In₂AlSb₃ (space group #8), magnesium at the indium position (Mg(In)), substituted fraction x = 1/10; HSE06; calculated largest eigenvalue gap in the neighborhood of the Fermi level: 0.883 eV; calculated ε(lowest unoccupied) − ε(highest occupied): 0.000 eV
NbSi (space group #198); SCAN; electronic density of states near the Fermi level (within about 0.4 eV): 0.455 states/eV per atom
RaCo₂F₆ (space group #162); HSEsol (remark: doubtful); calculated largest eigenvalue gap in the neighborhood of the Fermi level: 4.799 eV
BaRa₃Te₄ (space group #221); r2SCAN; V/N: 47 Å^3/atom
IrNi₂ (001) (space group #139), d_slab = 10.3 Å; HSE12; calculated band gap Eg: 0.0 eV
ZrVAg (101) (space group #129), d_slab = 11.8 Å; PBEsol; work function: 4.0 eV
TaPtIn (space group #216); DD-r²SCANH; calculated band gap Eg: 1.5 eV
Ba3SrMg4Ag4 (space group Amm2); LDA (remark: doubtful: it includes the strain energy of another functional's geometry); formation enthalpy: -0.2 eV/atom
BeSe8 (space group P1), middle pair; HSE06+D3(BJ); calculated largest eigenvalue gap in the neighborhood of the Fermi level: 0.931 eV; calculated ε(lowest unoccupied) − ε(highest occupied): 0.931 eV
ordered Cd₀.₇₅Zn₀.₂₅O (space group #65); HSE06; calculated band gap Eg: 0.7 eV [lab value: Cd0.75Zn0.25O (alloy, Fm-3m): optical gap = 2.8 eV]
Ca4Ga2N (space group I41/amd), (101) surface, 9.3 Å film; PBEsol; E_surf: 0.8 J/m2
Ru₂B₃ (space group #194), tantalum at the ruthenium position (Ta(Ru)), substituted fraction x = 1/16; LDA (remark: doubtful: it includes the strain energy of another functional's geometry); ΔE_sub: 0.4 eV
V₆Ge₂P (space group #157), neutral oxygen at an interstitial site (Oᵢ), 27-atom host supercell, chemical potentials taken from the elemental phases; LDA (remark: doubtful: it includes the strain energy of another functional's geometry); E_form: -3.0 eV
CdSe (space group Pmmn), (100) surface, 10.8 Å film; PBEsol; CBM depth below vacuum: 4.5 eV [lab value: CdSe (hexagonal, P63mc): electron affinity = 4.95 eV]
Cs2MoCl4Br2 (space group I4/mmm); PBEsol; electronic density of states near the Fermi level (within about 0.4 eV): 0.429 states/eV per atom; electron spin polarization in an energy window around EF: 99.59 %; largest local magnetic moment (spin contribution): 1.425 μB
TaNbCN (space group #186), neutral antisite niobium on the tantalum sublattice (Nb(Ta)), 32-atom host supercell, chemical potentials taken from the elemental phases; LDA (remark: doubtful: it includes the strain energy of another functional's geometry); E_form: 0.0 eV